Crystal; Space group; Case; Theory; Remark; Result; lab value
PbFCl-type SrFI; -; constrained to the BaFI lattice; PBEsol; without LO-TO splitting; ω_max(Γ) 245 cm^-1; -
TiRuAl₂; P4/mmm, no. 123; -; MS2; -; "DOS within ~0.2 eV of E_F 0.774 states/eV per atom; average band velocity magnitude at E_F 3.471 10⁵ m/s"; -
IrCo₂GeSi₂; P4mm, no. 99; -; HSE06; -; theoretical band gap 0.00 eV; -
TaCu₃; Fm-3m, no. 225; -; r2SCAN+rVV10; -; enthalpy of formation 0.11 eV/atom; -
InMnGaF₆; P312, no. 149; (0001) in-plane biaxial strain of +3%; r2SCAN; without LO-TO splitting; ω_max(Γ) 499 cm^-1; -
PbCd₃S₂Te₂; P3m1, no. 156; -; LDA; without LO-TO splitting; ω_max(Γ) 261 cm^-1; -
hcp Au; P63/mmc; -; HSE06; -; "DOS within ~0.2 eV of E_F 0.250 states/eV per atom; average band velocity magnitude at E_F 15.07 10⁵ m/s"; -
NaGaIn₂Cl₆; R-3, no. 148; -; HSE06; doubtful; direction-averaged hole mass m_h (harmonic mean) 1.301 mₑ; -
beta1-Cu₃Al; -; -; r2SCAN; -; bulk modulus 150 GPa; -
Li₂ThGeSe₄; P2/m, no. 10; -; HSE06; -; "cell length a 6.789 Å; cell length b 4.142 Å; c 7.081 Å; ρ_calc 5.613 g/cm^3; average distance from each atom to its closest neighbor 2.825 Å; conventional-cell β 109.5 °"; -
HfTiAl₄; F-43m, no. 216; -; PET-MAD-S 1.6 (machine-learned potential); -; "longitudinal acoustic velocity (polycrystalline average) 6.496 km/s; transverse wave speed c_T in a polycrystalline solid 4.121 km/s; Debye temperature from elastic constants 531.0 K"; -
stannite Ag₂CdGeSe₄; -; -; MS0; -; volume per atom 26.4 Å³ per atom; -
Sr3Mg2CoO6; C2; -; rigid-ion Morse (force field); -; "transverse wave speed c_T in a polycrystalline solid 2.302 km/s; Debye temperature from elastic constants 308.6 K"; -
LuAg2In; Fm-3m; on the lattice of ScAg2In; PBEsol; -; "electron-phonon coupling parameter 0.328; electron mean free path (EMFP) at 300 K 9.942 nm"; -
antiperovskite Mn₃InN; -; -; r2SCAN; -; "ρ_calc 7.181 g/cm^3; average distance from each atom to its closest neighbor 2.209 Å; cell length a 4.080 Å; average In-site bond length (12 nearest neighbors) 2.885 Å"; a = 4.029 Å (295 K)
W₂Co₃Al; Cmmm, no. 65; -; OFR2; -; DOS within ~0.2 eV of E_F 0.695 states/eV per atom; -